compound & symmetry & method & result & lab value \\
\hline
hexagonal Cs₃PbO₃I & P6₃/m, No. 176 & r2SCAN with spin-orbit coupling & VBM spin splitting (r2SCAN) 0.000 meV; α_R (VBM, r2SCAN) 0.00 eV Å; conduction-band-edge spin splitting calculated with r²SCAN 0.000 meV; α_R (CBM, r2SCAN) 0.00 eV Å; ΔE_valley (VBM, r2SCAN) 0.000 meV & - \\
rhombohedral EuSiF₆ & R3̄, No. 148 & r2SCAN+rVV10 & volumetric mass density 4.73 g/cm³; decomposition energy (negative if stable) 50 meV/atom; cohesive energy of the solid 5.32 eV per atom & - \\
cubic Ba₂CaI₆ & Fm3̄m, No. 225 & r2SCAN+rVV10 & formation energy per atom -1.79 eV per atom & - \\
tetragonal Rb₂MnCl₄ & I4/mmm, No. 139 & r2SCAN+rVV10 & calculated E_g 3.57 eV & - \\
La7Pt8Bi3 & P6/mmm & PBE & volumetric mass density 11.50 g/cm³; decomposition energy (negative if stable) 16 meV/atom; cohesive energy of the solid 5.60 eV per atom; electronic density of states at the Fermi level N(E_F) 0.59 per eV per atom & - \\
tetragonal Tl₃SnF₅ & I4cm, No. 108 & PBE & V/N 24.1 Å3/atom & - \\
cubic AsP & P2₁3, No. 198 & r2SCAN & formation energy per atom 0.09 eV per atom & - \\
WIBr2 & Cmcm & a study of an altermagnet's splitting in HSE06 (with r2SCAN+U+rVV10's k-mesh correction) & average altermagnetic spin splitting (HSE06) 0.011 eV & - \\
trigonal Th₂N₂Te & P3̄m1, No. 164 & PBE & V/N 22.0 Å3/atom & Th2N2Te (I4/mmm): volume = 21.81 Å³/atom (diffraction) \\
monoclinic Cs₄SnF₆ & Cm, No. 8 & HSE06 & calculated E_g 4.57 eV & - \\
monoclinic K₂CrTe₂ & C2/m, No. 12 & r2SCAN+rVV10 & formation energy per atom -0.86 eV per atom & - \\
monoclinic NaMgFeF₆ & Pm, No. 6 & r2SCAN+U & V/N 12.3 Å3/atom & - \\
o-LiMnO₂ & - & r2SCAN+U & formation energy per atom -2.17 eV per atom & formation enthalpy = -839.4 kJ/mol (powder, 300 K) \\
CrV2O5 & Cc & r2SCAN & formation energy per atom -2.59 eV per atom & - \\
rhombohedral PbPdCl₆ & R3̄m, No. 166 & r2SCAN & electronic contribution to the dielectric constant from r2SCAN 6.82 & - \\
trigonal In₂ZrBr₆ & P3̄, No. 147 & r2SCAN+rVV10 & calculated direct band gap 2.41 eV & - \\